Simulation summary

vdW-DF3-opt2 run on ε-FeSi (P2_13, No. 198) finished: cell volume per atom = 11 Å^3/atom
r2SCAN+D3 run on Sr2CuO2Cl2 (I4/mmm) finished: cell volume per atom = 17 Å^3/atom; vs experimental value: volume = 17.63 Å³/atom (diffraction)
PBE0 run on Ti2Ga (P6_3/mmc, No. 194) finished: cell volume per atom = 16 Å^3/atom; vs experimental value: volume = 16.15 Å³/atom (diffraction)
GGA-PBEsol run on scheelite ZrGeO4 finished: cell volume per atom = 10 Å^3/atom; vs experimental value: volume = 10.41 Å³/atom (diffraction)
r²SCAN run on K2Au2SnS4 (P-1) finished: cell volume per atom = 28 Å^3/atom; vs experimental value: volume = 26.85 Å³/atom (diffraction)
optB88-vdW run on Pb4(BO3)2(SO4) (P2_1/c, No. 14) finished: cell volume per atom = 15 Å^3/atom; vs experimental value: volume = 14.55 Å³/atom (294 K, diffraction)
vdW-DF-cx run on MgNi3C (Pm-3m, No. 221) finished: cell volume per atom = 11 Å^3/atom
LDA run on LiMgVO4 (Cmcm, No. 63) finished: cell volume per atom = 10 Å^3/atom; vs experimental value: volume = 10.80 Å³/atom (293 K, diffraction)
r2SCAN+D3 run on B2 TiNi (Pm-3m, No. 221) finished: cell volume per atom = 13 Å^3/atom; vs experimental value: TiNi (P21/m): volume = 13.69 Å³/atom (diffraction)
r2SCAN+D3 run on GdPd (Cmcm) finished: cell volume per atom = 22 Å^3/atom; vs experimental value: volume = 22.41 Å³/atom (diffraction)
revTPSS run on AgIO3 (Pca21) (remark: it relaxed far from the starting structure) finished: cell volume per atom = 16 Å^3/atom; vs experimental value: volume = 15.94 Å³/atom (diffraction)
revPBE run on EuIrGe3 (I4mm) finished: cell volume per atom = 20 Å^3/atom
GGA-PBE run on defect chalcopyrite HgIn2Te4 (I-4, No. 82) finished: cell volume per atom = 37 Å^3/atom; vs experimental value: volume = 33.81 Å³/atom (diffraction)
rev-vdW-DF2 run on Mn2SiO4 (Pnma, No. 62) finished: cell volume per atom = 12 Å^3/atom; vs experimental value: volume = 11.62 Å³/atom (diffraction)
r2SCAN0 run on long-period superstructure ε-Cu3Sn finished: cell volume per atom = 14 Å^3/atom; vs experimental value: volume = 14.29 Å³/atom (293 K, diffraction)
r²SCAN run on delta-WC finished: cell volume per atom = 10 Å^3/atom; vs experimental value: volume = 10.38 Å³/atom (300 K, diffraction)
PET-OMat (a learned potential that was trained on PBE), at its own relaxed structure and not DFT's run on Th3Si2 (P4/mbm, No. 127) finished: cell volume per atom = 26 Å^3/atom; vs experimental value: volume = 25.50 Å³/atom (diffraction)
BLYP run on CoP2 (P2_1/c, No. 14) finished: cell volume per atom = 14 Å^3/atom
LAK run on Mg3Cd (P6_3/mmc, No. 194) finished: cell volume per atom = 22 Å^3/atom
BEEF-vdW run on galena (PbS) (Fm-3m, No. 225) finished: cell volume per atom = 28 Å^3/atom; vs experimental value: volume = 25.98 Å³/atom (200 K, diffraction)
AM05 run on Bi4Ge3O12 (I-43d) finished: cell volume per atom = 16 Å^3/atom; vs experimental value: volume = 15.34 Å³/atom (diffraction)
GGA-PBE run on Cs2MgGe3Se8 (P212121) finished: cell volume per atom = 35 Å^3/atom; vs experimental value: volume = 30.95 Å³/atom (293 K, diffraction)
r2SCAN+D4 run on CaC2 (I4/mmm) finished: cell volume per atom = 16 Å^3/atom; vs experimental value: CaC2 (P-1): volume = 16.32 Å³/atom (diffraction)
vdW-DF2 run on chalcopyrite AgGaTe2 finished: cell volume per atom = 35 Å^3/atom; vs experimental value: volume = 29.51 Å³/atom (diffraction)
PBE0 run on W5Si3-type Cr5Si3 finished: cell volume per atom = 14 Å^3/atom; vs experimental value: volume = 12.18 Å³/atom (diffraction)
GGA-PBEsol run on orthorhombic BiTaO4 finished: cell volume per atom = 14 Å^3/atom; vs experimental value: volume = 13.72 Å³/atom (diffraction)
GGA-PBE run on KTA (KTiO(AsO4)) finished: cell volume per atom = 15 Å^3/atom; vs experimental value: volume = 14.56 Å³/atom (diffraction)
BEEF-vdW run on Rb2TeI6 (Fm-3m) finished: cell volume per atom = 48 Å^3/atom
LAK run on UAl3 (Pm-3m, No. 221) finished: cell volume per atom = 20 Å^3/atom; vs experimental value: volume = 19.23 Å³/atom (diffraction)
PET-OMATPES (a learned potential that was trained on r2SCAN), at its own relaxed structure and not DFT's run on α-SnO finished: cell volume per atom = 18 Å^3/atom; vs experimental value: volume = 18.13 Å³/atom (296 K, diffraction)
r2SCAN+D3 run on Cs2HfF6 (P-3m1, No. 164) finished: cell volume per atom = 19 Å^3/atom; vs experimental value: volume = 19.65 Å³/atom (diffraction)
optB88-vdW run on cubic BaTiO3 (Pm-3m) finished: cell volume per atom = 13 Å^3/atom; vs experimental value: volume = 13.61 Å³/atom (diffraction)